Computed values

According to r2SCAN+SOC, In3Se (R-3m, rhombohedral) has a density of states within about 0.2 eV of the Fermi level of 0.362 states/eV per atom and a mean Fermi velocity of 8.902 10⁵ m/s.
At the r2SCAN level, Ti3Au (Pm-3m, cubic) (on the lattice of Ti3Cu) shows a lowest optical phonon at the zone centre (negative if imaginary) of 166.5 cm⁻¹.
According to vdW-DF2, CuMnO2 (P-1, triclinic) (+2% uniaxial strain along [100]) has a hole mass (harmonic mean over directions) of 1.857 m_e and a largest spin moment on one atom of 3.502 μB. Experimentally, unstrained CuMnO2 (triclinic low-temperature crednerite (C-1 setting), P-1) has an ordered moment of 3.03 μB (for Mn, 4 K, neutron powder diffraction).
At the rVV10 level, TiVSn2S8 (P-3m1, trigonal) shows a lattice constant a of 3.578 Å, a lattice constant c of 23.05 Å, a density of 3.851 g/cm³, a mean distance to the nearest neighbour of 2.521 Å, a shortest distance from V to its first shell of neighbours of 2.452 Å and a longest distance from V to its first shell of neighbours of 2.452 Å.
At the HSE06 level, Ru3Sn4 (R-3m) shows a formation energy of -0.18 eV per atom.
At the r2SCAN level, Ba2NiPdO6 (R3, rhombohedral) shows a volume of 14.6 Å³ per atom.
According to PBEsol, CdGeAs2 (P-4m2, tetragonal) has a density of 5.512 g/cm³, a mean distance to the nearest neighbour of 2.515 Å, a lattice constant a of 4.075 Å, a lattice constant c of 6.075 Å and a mean distance from the Cd site to its 4 nearest neighbours of 2.596 Å. Measurements on CdGeAs2 (I-42d) find a density of 5.61 g/cm³ (298 K, pycnometry).
At the mBEEF level, Mo2FeB2 (P4/mbm) (+2.4% biaxial strain in the (110) plane) shows a magnetic moment of 0.46 μB per atom.
According to PBEsol+SOC, MnFe3N4 (P-43m, cubic) has a density of states within about 0.2 eV of the Fermi level of 0.712 states/eV per atom, a largest spin moment on one atom of 1.512 μB and a largest orbital moment on one atom, in size of 0.006 μB.
According to PBEsol, NiZrGeAs (P4/nmm, tetragonal) has a density of states within about 0.2 eV of the Fermi level of 0.765 states/eV per atom, a spin polarisation near the Fermi level of -16.01 % and a largest spin moment on one atom of 0.118 μB.
At the MACE-MPA-0 (machine-learned potential) level, LaGdGeN2O2 (P3m1, trigonal) shows a volume of 17.4 Å³ per atom.
According to r2SCAN, Ti4VIn3 (I4/mmm, tetragonal) (+3% uniaxial strain along [100], other dimensions held) has a density of states within about 0.2 eV of the Fermi level of 0.591 states/eV per atom, an energy relative to the unstrained cell of 9.830 meV/atom and a uniaxial stress, positive in tension of 5.670 GPa.
According to BLYP, YGeTaO6 (P-31c) (remark: doubtful: it includes the strain energy of another functional's geometry) has a formation energy of -2.69 eV per atom.
According to PET-OMat-S (machine-learned potential), In3GaS4Te2 (Cm) (at 4.5 GPa) has a volume of 26.1 Å³ per atom.
According to OFR2, FePd5 (R32, rhombohedral) has a magnetic moment of 0.82 μB per atom.
According to rVV10, NiNb2Se6 (C2/m, monoclinic) has a density of states within about 0.2 eV of the Fermi level of 0.252 states/eV per atom.